PET-OMAD-S (machine-learned potential) gives LiNbO2 (P63/mmc) a C44 of 62.54 GPa, a νH of 0.219, a polycrystalline longitudinal elastic wave velocity vl of 7.120 km s⁻¹, an isotropic aggregate VS of 4.272 km s⁻¹ and an elastic-constant Debye temperature TD of 666.8 K. DFT (PBEsol) predicts that fluorite cadmium(II) fluoride (Fm-3m) (+2.25% biaxial strain in the (001) plane, other dimensions held) has a strain energy Es of 8.737 meV per atom and an avg. in-plane stress (+ = tension) of 5.207 GPa. DFT (PBEsol) gives tetragonal IrCuAl2 (P4/mmm) (on the lattice of NiCuAl2) a density of states within about 0.2 eV of the Fermi energy of 0.242 states/eV per atom, an average Fermi velocity of 7.593 10⁵ m/s, an orientationally averaged unscreened plasma frequency of 5.889 eV, a basal-plane Drude plasma energy ħω_p of 5.265 eV, a c-axis unscreened plasma energy of 6.971 eV and a direction-averaged resistivity scaling figure of merit (ρ0λ) of 12.12 10⁻¹⁶ Ω m². r2SCAN meta-GGA gives tetragonal strontium dicarbide (+2% uniaxial strain along [110], other dimensions held) an average nearest-neighbour interatomic distance of 1.763 Å, a minimum distance from Sr to its nearest neighbors of 2.778 Å and a longest Sr bond length in the first coordination shell of 3.026 Å. DFT (PBEsol) gives KBrO3 (R3m) a volume per atom of 16.6 Å³/atom. Measurements on it find a volume of 16.95 Å³/atom (diffraction). GLLB-SC predicts that tetragonal InAlP2 (P-4m2) (on the lattice of GaAlP2) has a direction-averaged hole mass mh (harmonic mean) of 0.318 mₑ. DFT (PBEsol) gives LaRhSi3 (I4mm) a ρλ along the c-axis of 19.70 10⁻¹⁶ Ω m². PET-MAD-S 1.6 (machine-learned potential) predicts that delafossite AgInO2 (R-3m) has a κl,avg (300 K) of 14.34 W/m·K, a phonon thermal conductivity perpendicular to the c-axis at 300 K of 13.39 W/m·K, a c-axis component of the lattice thermal conductivity tensor at 300 K of 16.22 W/m·K and a κl,avg (300 K, no isotope scattering) of 14.39 W/m·K. AM05 gives breithauptite (nickel monoantimonide) (P6_3/mmc) a density of states within about 0.2 eV of the Fermi energy of 0.550 states/eV per atom, an average Fermi velocity of 6.294 10⁵ m/s, a modulus of rigidity (Hill average) of 55.85 GPa, a VRH-averaged elastic modulus E of 146.4 GPa, a C11 of 191.1 GPa and a C12 of 105.2 GPa. EAM (force field) predicts that cubic TaTiMo2 (Fm-3m) has a modulus of rigidity (Hill average) of 86.33 GPa, a VRH-averaged elastic modulus E of 227.0 GPa, a C11 of 295.9 GPa, a C12 of 158.6 GPa, a C44 of 100.6 GPa and a νH of 0.315. DFT (PBE) gives trigonal ScInN2 (P3m1) a CBM effective mass of 0.21 mₑ. DFT-LDA gives rhombohedral sodium hydrogen fluoride (NaHF2) (R-3m) (at 6 GPa) a lowest ω_opt(Γ) (< 0 if imaginary) of 199.0 cm^-1. DFT (PBEsol) gives rhombohedral AlTiC2 (R-3m) (remark: without LO-TO splitting) an ω_max(Γ) of 686 cm^-1. PET-OMat-S (machine-learned potential) predicts that orthorhombic HfTiSi4 (F222) has an E_f of -0.48 eV per atom. PET-OMAD-S (machine-learned potential) predicts that tetragonal LiBeSb (P4/nmm) (remark: without LO-TO splitting) has an ω_max(Γ) of 489 cm^-1. DFT (PBEsol) gives tetragonal WMo2 (I4/mmm) an elastic-constant Debye temperature TD of 425.6 K. revPBE predicts that NiCuSn (I4mm) has a density of states within about 0.2 eV of the Fermi energy of 0.381 states/eV per atom and an average Fermi velocity of 7.313 10⁵ m/s. DFT (PBE) gives cubic boron nitride (-3% biaxial strain in the (110) plane) a direction-averaged hole mass mh (harmonic mean) of 0.532 mₑ, a strain energy Es of 35.33 meV per atom and an avg. in-plane stress (+ = tension) of -33.37 GPa. DFT (PBEsol) gives cubic Y4BiAs3 (Pm-3m) an E_f of -1.36 eV per atom. WC gives tetragonal nickel monoaluminide (NiAl) (P4/mmm) (on the lattice of NiZn) a magnetic moment of 0.00 μ_B/atom. rVV10 predicts that ZrO2 (P42/nmc) (+1% biaxial strain in the (001) plane) has a strain energy Es of 3.679 meV per atom and an avg. in-plane stress (+ = tension) of 5.103 GPa. GW (G0W0@PBE) gives gallium(III) arsenide (GaAs) a calculated smallest direct gap of 1.000 eV. In experiments on it, the band gap is 1.4 eV (cubic, 298 K). r2SCAN meta-GGA predicts that trigonal La2Te2S (P-3m1) has a volume per atom of 37.3 Å³/atom. vdW-DF-cx predicts that tetragonal Ge3Si (P-4m2) (+1.5% biaxial strain in the (001) plane) has a volume per atom of 23.0 Å³/atom.